K₂CN₂ (potassium cyanamide) in C2/m by r²SCAN+rVV10 → volume per atom 17.5 Å³ per atom
Mo₄Pd₃ in I4/mmm, no spin by r²SCAN → volume per atom 15.2 Å³ per atom
In₂O₄Pb in Pnma by r²SCAN+rVV10 → volume per atom 13.4 Å³ per atom
InS₆Sc₃ in R3 by HSE → volume per atom 21.4 Å³ per atom
C₄PdSr in P6/mmm by r²SCAN → volume per atom 15.4 Å³ per atom
Sr2Ca2Ni13 in R-3m by r²SCAN → volume per atom 15.9 Å³ per atom
LiS₂Sb in Pnma by HSE → volume per atom 22.2 Å³ per atom
CoSb₂Sc₃ in Pnma by r²SCAN → volume per atom 21.3 Å³ per atom
CdF₂H₆N₂ in C2/m by r²SCAN+D4 → volume per atom 8.8 Å³ per atom
HgWSe2 in P63/mmc by r²SCAN+rVV10 → volume per atom 22.5 Å³ per atom
Al₈Nb₃Ru₄ in Fm-3m by r²SCAN → volume per atom 15.0 Å³ per atom
C₃TaTi₂ in Immm by r²SCAN → volume per atom 10.5 Å³ per atom
GaSnI3 in R-3 by r²SCAN+rVV10 → volume per atom 40.0 Å³ per atom
Ge₃Hf₄Ta in I4/mcm by GGA-PBEsol → volume per atom 17.9 Å³ per atom
B₃NPbScYZr in P-6m2 by r²SCAN → volume per atom 14.1 Å³ per atom
B₂CaIr₂ in Fddd by r²SCAN+rVV10 → volume per atom 14.5 Å³ per atom [measured: volume 14.59 Å³/atom (diffraction)]
Au₂C₃Ta₆ in R-3m by r²SCAN → volume per atom 14.6 Å³ per atom
B₂CrO₆ in I-42m by r²SCAN+rVV10 → volume per atom 14.2 Å³ per atom
K₃O₄Pt in C2/m by r²SCAN → volume per atom 19.5 Å³ per atom
Cs₃I₄In in Im-3m by r²SCAN+rVV10 → volume per atom 44.2 Å³ per atom
AuTiTe4 in P21/m by r²SCAN+D4 → volume per atom 27.2 Å³ per atom
Bi₄K₅RhS₈Se₂ in R-3m by r²SCAN+rVV10 → volume per atom 25.8 Å³ per atom
Au₄N₃Ti₄ in P4/mmm by r²SCAN → volume per atom 13.9 Å³ per atom
Fe₃Mn₃Ni₂Zr₄ in Amm2 by r²SCAN → volume per atom 15.3 Å³ per atom